First-principles data

Si₄C (No. 12), under 6 GPa / PBEsol / theoretical band gap 0.00 eV [experimental value: Si0.8C0.2 (alloy, amorphous): band gap = 2.0 eV (film, plasma-deposited from SiH4 and C2H4)]
Ti₂HfSi₃ (No. 65), under 8 GPa / PBEsol / theoretical band gap 0.00 eV
ordered Y₃Sc₀.₅In₀.₅N₄ (No. 12), -2.4% axial strain in the [001] direction / LDA / theoretical band gap 0.38 eV
ordered WS₀.₅Se₁.₅ (No. 31), (001) biaxial strain, ε = -1.5% / PBE+D3(BJ) / theoretical band gap 0.87 eV
ScSi₂NbTe₈ (No. 8) / SCAN / theoretical band gap 0.00 eV
ordered Al₀.₈Ga₀.₂P₀.₈Sb₀.₂ (No. 8), -4.5% equibiaxial strain in (001), other strain components zero / HSE06@PBE / theoretical band gap 0.80 eV
HfGeSi2O8 (I-4m2), +1.6% biaxial strain in the (001) plane, other dimensions held / PBE / theoretical band gap 1.05 eV
Ge2SSe (Pmn21), +1.6% biaxial strain in the (010) plane / GW (G0W0@PBE) / theoretical band gap 1.46 eV [experimental value: unstrained Ge2SSe (alloy, Pnma): band gap = 1.28 eV (optical absorption)]
Zn₃SnO₄ (No. 8) / PBE / theoretical band gap 0.77 eV
Li₂SbNbO₆ (No. 148), uniaxial ε_[0001] = +1.5%, ε⊥ = 0 / HSE06@PBE / theoretical band gap 4.62 eV
rutile titania (No. 136) / LDA / theoretical band gap 1.85 eV [experimental value: band gap = 3.05 eV (rutile, approximate)]
sulvanite-type copper tantalum selenide, uniaxial ε_[111] = +2.4%, ε⊥ = 0 / LDA+U / theoretical band gap 1.64 eV [experimental value: unstrained Cu3TaSe4 (sulvanite, P-43m): band gap = 2.35 eV]